Simulation summary

Within PET-OMat-S (machine-learned potential), NbRuGe2 (I-4m2) (remark: without LO-TO splitting) is found to have a highest phonon wavenumber at q = 0 (without LO–TO splitting) of 274 cm⁻¹.
Within LDA (VWN), HfNiGe (F-43m) (-3.6% biaxial strain in the (001) plane) is found to have a calculated lowest direct band-gap energy E_dir of 0.955 eV.
Within MACE-MPA-0 (machine-learned potential), Li2ZrN2 (P-3m1) (-0.8% biaxial strain in the (0001) plane) is found to have a strain energy of 1.555 meV/atom and a mean in-plane stress (negative in compression) of -3.022 GPa.
Within PET-OMAD-S (machine-learned potential), ordered Hg0.5Zn0.5Se (R3m) is found to have a volume per atom of 25.4 A^3/atom.
CuAu-I Ga0.5Al0.5As was studied in PBE+D3(BJ), where its calculated VBM–CBM gap equals 1.03 eV.
Within r2SCAN meta-GGA, alpha-GeTe (R3m) (+1% biaxial strain in the (0001) plane) is found to have a volume per atom of 28.2 A^3/atom. Measurements on unstrained GeTe (Fm-3m) find a volume of 26.81 Å³/atom (diffraction).
Within DFT (PBEsol), anti-NiAs-type NbN (biaxially strained by +2% in the (0001) plane, cell otherwise fixed) is found to have an electrical resistivity at 300 K of 16.8 micro-ohm cm. In experiments on unstrained NbN (phase not stated), the resistivity is 60 μΩ cm (293 K).
Within AM05, CuAu-ordered InGaP2 (P-4m2) (+1% biaxial strain in the (001) plane) is found to have an average electron effective mass of 0.08 m₀. In the lab, InGaP2 (alloy, F-43m) shows an electron mass of 0.092 m_e (film, optically detected cyclotron resonance).
Within DFT (PBE), BN (F-43m) (-0.5% biaxial strain in the (111) plane) is found to have a hole effective mass (harmonic mean over directions) of 0.521 m₀, a strain energy of 0.965 meV/atom and a mean in-plane stress (negative in compression) of -5.234 GPa.
Within DFT (PBEsol), Zr3Al (Pm-3m) is found to have an electronic DOS in a window of about ±0.4 eV centered on the Fermi energy of 0.831 states/eV per atom, a VRH shear modulus G of 57.76 GPa, a Hill-averaged Young's modulus of 146.7 GPa, an ω_max(Γ) of the simulation cell of 259.5 cm⁻¹, an alloy formation energy referenced to the Fm-3m phases of zirconium and aluminum of -343.9 meV/atom and a Poisson's ratio ν_H in the Hill approximation of 0.270. In experiments on Zr3Al (Pm-3m), the Young's modulus is 135 GPa (L1_2).
Within DFT (PBEsol), InAl2P2As (I-4m2) is found to have a volume per atom of 22.8 A^3/atom.
SiSn (P-6m2) (+2.25% biaxial strain in the (0001) plane) was studied in PET-OMat-S (machine-learned potential), where its volume per atom equals 29.0 A^3/atom.
TaWTiRu (F-43m) (with the lattice vectors of TaWMoRu) was studied in DFT (PBEsol), where its electrical resistivity at 300 K equals 9.7 micro-ohm cm.
ordered AlSb0.75P0.25 (P-43m) was studied in HSE06 hybrid DFT, where its calculated VBM–CBM gap equals 1.45 eV.
Within SevenNet-0 (machine-learned potential), Zr2NbCN2 (P-3m1) is found to have a stiffness matrix element C44 of 126.5 GPa, a Poisson's ratio ν_H in the Hill approximation of 0.338, a longitudinal wave velocity of the polycrystalline aggregate of 7.582 km s⁻¹, an aggregate shear-wave velocity V_S of 3.748 km s⁻¹ and a θ_D^el of 544.7 K.
Within DFT (PBEsol), WCo2Ag (P4/mmm) is found to have a D_calc of 13.28 g/cc, a ⟨d_NN⟩ of 2.567 Å, a lattice constant a of 3.958 Å, a c of 3.270 Å and a mean W-site bond distance (CN = 12) of 2.644 Å.
Within r²SCAN+D3(BJ), rock-salt SrSe (ε_[110] = -0.8%, uniaxial) is found to have a volume per atom of 30.2 A^3/atom. In the lab, unstrained SrSe (Fm-3m) shows a volume of 30.23 Å³/atom (diffraction).
Within DFT (PBEsol), LaCu2 (P6/mmm) is found to have an electrical resistivity at 300 K of 18.1 micro-ohm cm.
RbLaO2 (R-3m) (at 2.5 GPa) was studied in DFT (PBEsol), where its volume per atom equals 18.7 A^3/atom. Experiment gives RbLaO2 (R-3m) at ambient pressure a volume of 19.82 Å³/atom (diffraction).
smithsonite (ZnCO3) (R-3c) (pressure: 2.5 GPa) was studied in DFT (PBE), where its volume per atom equals 9.6 A^3/atom. Experimentally, ZnCO3 (R-3c) at ambient pressure has a volume of 9.39 Å³/atom (diffraction).
ordered Mg0.5Zn0.5O (R-3m) ((11-20)-plane biaxial strain: +1.5%) was studied in DFT (PBEsol), where its strain energy equals 4.240 meV/atom and its mean in-plane stress (negative in compression) equals 4.943 GPa.
Within PET-OMat-S (machine-learned potential), GaAlPSb (Pmm2) is found to have a θ_D^el of 332.8 K.
Within DFT (PBEsol), CuRh (P4/mmm) is found to have a longitudinal wave velocity of the polycrystalline aggregate of 5.296 km s⁻¹, an aggregate shear-wave velocity V_S of 2.439 km s⁻¹ and a θ_D^el of 351.5 K.
Within r2SCAN meta-GGA, ordered Cd0.5Zn0.5S (P-4m2) (pressure: 2 GPa) is found to have a hole effective mass (harmonic mean over directions) of 0.374 m₀.